{"compound": "AgScS₂", "space_group": "R3m", "method": "r²SCAN+rVV10", "total magnetic moment per atom [μ_B/atom]": 0.0}
{"compound": "Ag₄VO₄", "space_group": "I4̄", "method": "r2SCAN", "total magnetic moment per atom [μ_B/atom]": 0.0}
{"compound": "Ag₂CdGeTe₂Se₂", "space_group": "C2", "method": "r²SCAN+rVV10", "total magnetic moment per atom [μ_B/atom]": 0.0}
{"compound": "Nb6RuPd", "space_group": "Pm-3", "method": "r2SCAN", "total magnetic moment per atom [μ_B/atom]": 0.0}
{"compound": "NiPt15Se16", "space_group": "Fmmm", "method": "r2SCAN", "total magnetic moment per atom [μ_B/atom]": 0.0}
{"compound": "La₂(CN₂)₃", "space_group": "C2/c", "method": "r2SCAN", "total magnetic moment per atom [μ_B/atom]": 0.0}
{"compound": "CaTe₂O₅", "space_group": "P2₁/c", "method": "r2SCAN", "total magnetic moment per atom [μ_B/atom]": 0.0}
{"compound": "NiV2O6", "space_group": "P-1", "method": "HSE06", "remark": "the magnetic order is undecided", "total magnetic moment per atom [μ_B/atom]": 0.0}
{"compound": "Bi₃RuNb₁₂O₃₆", "space_group": "P1", "method": "r2SCAN", "remark": "the magnetic order is undecided", "total magnetic moment per atom [μ_B/atom]": 0.1}
{"compound": "K3Ag3As2", "space_group": "R-3m", "method": "r²SCAN+rVV10", "total magnetic moment per atom [μ_B/atom]": 0.0}
{"compound": "MgNiSiO4", "space_group": "Pnma", "method": "r²SCAN+U+rVV10", "total magnetic moment per atom [μ_B/atom]": 0.0}
{"compound": "NaNdTiO₄", "space_group": "P4̄2₁m", "method": "r2SCAN", "remark": "4f moments left out", "total magnetic moment per atom [μ_B/atom]": 0.0}
{"compound": "Y₃Co₈Sn₄", "space_group": "P6₃mc", "experimental value": "saturation moment per atom 0.1693 μB (polycrystal, 2 K, isothermal magnetisation)", "method": "r2SCAN", "remark": "the magnetic order is undecided", "total magnetic moment per atom [μ_B/atom]": 0.0}
{"compound": "MgAl2O4 spinel", "space_group": "Fd-3m", "method": "r²SCAN+U+rVV10", "total magnetic moment per atom [μ_B/atom]": 0.0}
{"compound": "GaAlN₂", "space_group": "P3m1", "method": "r2SCAN", "total magnetic moment per atom [μ_B/atom]": 0.0}
{"compound": "La₄NiO₈", "space_group": "Cmmm", "method": "r²SCAN+U", "total magnetic moment per atom [μ_B/atom]": 0.0}
{"compound": "LiPdAu2O4", "space_group": "P42/mmc", "method": "r2SCAN", "total magnetic moment per atom [μ_B/atom]": 0.0}
{"compound": "Ge₃As₂P", "space_group": "C2/m", "method": "r²SCAN+rVV10", "total magnetic moment per atom [μ_B/atom]": 0.0}
{"compound": "Bi₆Ti₃WO₁₈", "space_group": "P1", "method": "r2SCAN", "total magnetic moment per atom [μ_B/atom]": 0.0}
{"compound": "ZnTi₆N₄", "space_group": "Cmcm", "method": "r2SCAN", "total magnetic moment per atom [μ_B/atom]": 0.0}
{"compound": "MnP-type PtSi", "method": "r2SCAN", "total magnetic moment per atom [μ_B/atom]": 0.0}
{"compound": "MgNi₃C", "space_group": "Pm3̄m", "method": "r2SCAN", "remark": "the magnetic order is undecided", "total magnetic moment per atom [μ_B/atom]": 0.1}
{"compound": "Pb₄SBr₆", "space_group": "Cm", "method": "r²SCAN+rVV10", "total magnetic moment per atom [μ_B/atom]": 0.0}
{"compound": "La3BiO6", "space_group": "I213", "method": "r2SCAN", "total magnetic moment per atom [μ_B/atom]": 0.0}
{"compound": "Li₂SnI₆", "space_group": "P3̄1c", "method": "r²SCAN+rVV10", "total magnetic moment per atom [μ_B/atom]": 0.0}
{"compound": "GdSbO4", "space_group": "C2/c", "method": "r2SCAN", "total magnetic moment per atom [μ_B/atom]": 0.0}
{"compound": "Ag₈Mg₁₆Ga₇AlTe₃₂", "space_group": "I4̄2m", "method": "HSEsol", "total magnetic moment per atom [μ_B/atom]": 0.0}
{"compound": "Th₄Si₃S", "space_group": "Cmmm", "method": "r2SCAN", "total magnetic moment per atom [μ_B/atom]": 0.0}
{"compound": "ScZrSe₆", "space_group": "Pm", "method": "optB86b-vdW", "total magnetic moment per atom [μ_B/atom]": 0.0}
{"compound": "La₂InSb", "space_group": "Cmcm", "method": "r2SCAN", "total magnetic moment per atom [μ_B/atom]": 0.0}
{"compound": "SnSb₄Te₇", "space_group": "P3̄m1", "method": "optB86b-vdW", "total magnetic moment per atom [μ_B/atom]": 0.0}
{"compound": "Ni₆InTe₂", "space_group": "I4mm", "method": "PBEsol", "total magnetic moment per atom [μ_B/atom]": 0.0}